Simulation summary

hexagonal Nb3S4 [P63/m], Gd replacing Nb, 1 in every 12 substituted | r²SCAN | substitution energy: -1.15 eV
rhombohedral Mg2GaAl3O8 [R3m] | HSE | calculated widest gap near the Fermi level: 5.494 eV | calculated gap between filled and empty levels: 5.494 eV
trigonal Rb2LiAlH6 [P-3m1], neutral O at an interstitial site, 60-atom cell, chemical potentials of the pure elements | HSE | defect formation energy: -3.66 eV
monoclinic CaAgTeI [C2/m] | SevenNet-l3i5+D3(BJ) (machine-learned potential) | volume: 31.3 Å³/atom
tetragonal Ti2CoIrAs2 [P-4m2] | r²SCAN | bulk modulus: 180 GPa
orthorhombic VSe [Cmcm], Ta replacing vanadium, 1 in every 16 substituted | r2SCAN+D3(BJ) (remark: doubtful: it includes the strain energy of another functional's geometry) | substitution energy: 1.99 eV
TlSe-type InTe, Sn replacing In (4-fold site), 1 in every 16 substituted | r²SCAN (remark: doubtful) | net spin moment of the cell: 0.956 μB
ZrTe, neutral Te vacancy in a sheet, 36-atom cell | r2SCAN+D3(BJ)-ATM (remark: doubtful) | net spin moment of the cell: 0.000 μB
trirutile-type MgTa2O6, Te replacing Mg, 1 in every 4 substituted | HSE (remark: doubtful: the moment doesn't fit the electron count, so bands are partly filled on this k-mesh) | calculated widest gap near the Fermi level: 2.280 eV | calculated gap between filled and empty levels: 0.000 eV | net spin moment of the cell: 1.25 μB | largest spin moment on one atom: 0.671 μB; vs lab value: undoped MgTa2O6 (P42/mnm): band gap 4.28 eV (absorption edge in optical transmission)
monoclinic ZrTi4Ir(010) surface [C2/m], 6.7 Å thick | r2SCAN+SOC | work function: 4.23 eV
trigonal FeCo3Pd2(10-10) surface [P-3m1], 6.8 Å thick | r2SCAN+rVV10 (remark: doubtful: it includes the strain energy of another functional's geometry) | surface energy: 2.20 J/m2
tetragonal MgPd2Zn [I4/mmm], neutral Mg vacancy, 32-atom supercell | GGA-PBEsol | density of states within about 0.4 eV of the Fermi level: 0.242 states/eV per atom
tetragonal HfPd2Ag [P4/mmm], Ta replacing Hf, 1 in every 8 substituted | HSE | density of states within about 0.4 eV of the Fermi level: 0.304 states/eV per atom
wurtzite CdSe [P63mc], C substituting for Se, 1 in 18 | r²SCAN (remark: doubtful) | largest spin moment on one atom: 0.967 μB
orthorhombic Au6Ag5Ge [Immm], neutral antisite Ag on the Au sublattice (next to 6 Ag, 4 Au and 2 Ge), 36-atom supercell | vdW-DF-C09 | density of states within about 0.4 eV of the Fermi level: 0.301 states/eV per atom
Ta2VFe3 [R-3m], Zr substituting for V, 1 in 4 | GGA-PBEsol | density of states within about 0.4 eV of the Fermi level: 1.211 states/eV per atom | spin polarisation near the Fermi level: -10.84 % | net spin moment of the cell: 8.927 μB | largest spin moment on one atom: 0.845 μB
orthorhombic Nb8As3P5 [Pmm2], Sb replacing P (site 3 of 5), with 20% antimony | r²SCAN | density of states within about 0.4 eV of the Fermi level: 0.306 states/eV per atom
orthorhombic Ti2VSi3 [Amm2] | GGA-PBEsol | elastic Debye temperature: 595.7 K
LaScGa2 [Fm-3m], (110) surface, 10.0 Å film | PET-OMat-S (machine-learned potential) | surface energy: 0.88 J/m2
triclinic CsInBr3(110) surface [P-1], 8.4 Å thick | r²SCAN | surface energy: 0.27 J/m2
In5Al3P7Sb [Pm], N substituting for P (site 7 of 7), 1 in 14 | TASK | calculated widest gap near the Fermi level: 0.341 eV | calculated gap between filled and empty levels: 0.341 eV
rhombohedral Mo2GaC [R3m], Si replacing C, 1 in every 7 substituted | r2SCAN+D3(BJ) | density of states within about 0.4 eV of the Fermi level: 0.508 states/eV per atom
RbFeMo2O8 [P-3], (10-10) surface, 14.8 Å film | r²SCAN (remark: not the ground state; doubtful: it includes the strain energy of another functional's geometry) | surface energy: 1.75 J/m2
rhombohedral Lu2ScAlO6 [R3], Zr replacing Sc, 1 in every 4 substituted | r²SCAN | substitution energy: 1.80 eV